According to r2SCAN meta-GGA, orthorhombic ThHf(CN$_2$)N$_2$ (space group Cmcm, #63) has a ρ of 8.34 g/cm3, an energy relative to the most stable decomposition products of 55 meV atom⁻¹ and a cohesive energy of the solid of 6.91 eV/atom.
When KTaO3 (Pm-3m) is measured, the electron mass is 0.69 m_e (perovskite). At the r²SCAN+rVV10 level, perovskite KTaO$_3$ shows an effective mass of electrons of 0.45 m_e.
Measurements on CsLiMoO4 (F-43m) find an optical gap of 4.2 eV (single crystal, optical absorption edge). At the r²SCAN+rVV10 level, cubic CsLiMoO$_4$ (space group F$\bar{4}$3m, #216) shows a computed E$_{gap}$ of 4.91 eV.
According to an optimally tuned hybrid (PBE-based, with a spin-orbit correction), trigonal ordered Mg$_{0.5}$Cd$_{0.5}$S (space group P3m1, #156) has an offset of the lowest direct gap above the band gap, calculated with the optimally tuned hybrid of 0.00 eV.
At the r²SCAN+rVV10 level, RbIBrCl (space group Cm) (remark: without LO-TO splitting) shows a highest optical phonon frequency at Γ of 217 cm-1.
According to HSE06 hybrid DFT, rhombohedral K$_6$(B$_3$O$_6$)(N$_3$)$_3$ (space group R32, #155) has a computed E$_{gap}$ of 5.38 eV.
At the G0W0 from r²SCAN level, orthorhombic LiMg$_2$TcN$_4$ (space group Pmn2$_1$, #31) (start: r²SCAN) shows a G0W0-corrected r2SCAN minimum direct band gap of 3.81 eV and a difference between the direct and fundamental band gaps (G0W0 from r2SCAN) of 0.07 eV.
At the r²SCAN+rVV10 level, hexagonal LiGeBr$_3$ (space group P6$_3$, #173) shows a static ε$_r$ of 13.3.
Experimentally, Sb2S3 (orthorhombic) has a band gap of 1.7 eV (0 K, approximate). At the DFT (PBEsol) level, Sb2S3 (space group P21/m) shows a computed E$_{gap}$ of 0.57 eV.
According to r²SCAN+rVV10, hexagonal Rb$_3$In$_2$P$_3$ (space group P$\bar{6}$2m, #189) has a magnetic moment per atom of 0.00 Bohr magnetons per atom.
When LiAlSi2O6 (C2/c) is measured, the volume is 9.76 Å³/atom (298 K, diffraction). According to r2SCAN meta-GGA, tetragonal LiAlSi$_2$O$_6$ (space group P4$_3$, #78) has an average volume per atom of 13.1 Å3/atom.
According to isotropic Eliashberg theory in PBEsol, YMgRh4 (space group F-43m) has a superconducting T$_c$ within the isotropic approximation to Eliashberg theory of 1.4 K.
At the r2SCAN meta-GGA level, rhombohedral Y$_2$Si$_2$O(P$_2$O$_7$)$_3$ (space group R$\bar{3}$c, #167) shows a static ε$_r$ of 5.3.
Experimentally, LiBeP (P4/nmm) has a volume of 13.15 Å³/atom (diffraction). At the HSE06 hybrid DFT level, hexagonal LiBeP (space group P6$_3$/mmc, #194) shows an average volume per atom of 13.9 Å3/atom.
At the r²SCAN+rVV10 level, monoclinic CaLu$_2$Te$_2$Br$_4$ (space group C2/m, #12) shows an average volume per atom of 33.1 Å3/atom.
According to r²SCAN+rVV10, monoclinic NbO$_2$(ClO$_2$) (space group C2, #5) has a ρ of 3.52 g/cm3 and a cohesive energy of the solid of 4.75 eV/atom.
According to HSE06 hybrid DFT, tetragonal ordered Hf$_{0.5}$Zr$_{0.5}$OSe (space group P4mm, #99) has a computed E$_{gap}$ of 2.22 eV.
According to r2SCAN meta-GGA, cubic Ca$_4$Bi$_3$Sb (space group Pm$\bar{3}$m, #221) has an average volume per atom of 34.0 Å3/atom.
According to HSE06 hybrid DFT, trigonal Sb$_4$Br$_3$ (space group P$\bar{3}$, #147) has a computed minimum direct band gap of 1.40 eV.
Experiment gives YN (Fm-3m) a formation enthalpy of -299.2 kJ/mol (cubic, 298 K). At the HSE06 hybrid DFT level, B1 YN shows a ΔE$_f$ of -1.81 eV/atom.
According to HSE06 hybrid DFT, tetragonal RbTaO$_3$ has a computed E$_{gap}$ of 3.52 eV.
At the DFT (PBEsol) level, RaPd2Ge (space group Pmmn) shows a resistivity of a square wire of width 8 nm at room temperature of 26.2 μΩ-cm.
According to r2SCAN meta-GGA, rhombohedral YZnPO (space group R$\bar{3}$m, #166) has a ΔE$_f$ of -2.09 eV/atom.
According to the learned potential PET-MAD, at its own relaxed structure and not DFT's, orthorhombic AgZn$_4$Al (space group Cmmm, #65) has a volume V after geometry optimisation with a machine-learned force field of 14.99 Å3/atom, an E$_f$ (MLIP energies, MLIP-relaxed geometries) of 0.006 eV/atom and a ML-potential decomposition energy (negative if stable, all structures relaxed with the same potential) of 45 meV atom⁻¹.
According to r2SCAN meta-GGA, CaCd2 (space group Imma) has a ΔE$_f$ of -0.37 eV/atom.
According to r2SCAN meta-GGA, CaZr(BO3)2 (space group R-3) has an average volume per atom of 11.3 Å3/atom.
According to r²SCAN+U, tetragonal perovskite BiCoO$_3$ has a ΔE$_f$ of -1.27 eV/atom.
According to r2SCAN meta-GGA, cubic perovskite CsCaCl$_3$ (space group Pm$\bar{3}$m, #221) (remark: without LO-TO splitting) has a highest optical phonon frequency at Γ of 267 cm-1.
At the anisotropic Eliashberg theory in PBEsol level, rhombohedral Hf$_4$Ti$_2$C (space group R$\bar{3}$m, #166) shows an anisotropic Eliashberg T$_c$ of 0.1 K.
At the r²SCAN, of the electrons alone, at long wavelengths level, NaNdTi2O6 (space group Cmcm) shows an index of refraction of 2.404 and a birefringence Δn of 0.108.
At the PBEsol, from the optical spectrum level, MgCu2-type BaPt$_2$ (wavelength: 633, thickness: 10) shows an ω$_p$,intra of 3.73 eV.
According to HSE06 hybrid DFT, Ba2RuH6 (space group Fm-3m) has a computed minimum direct band gap of 3.43 eV.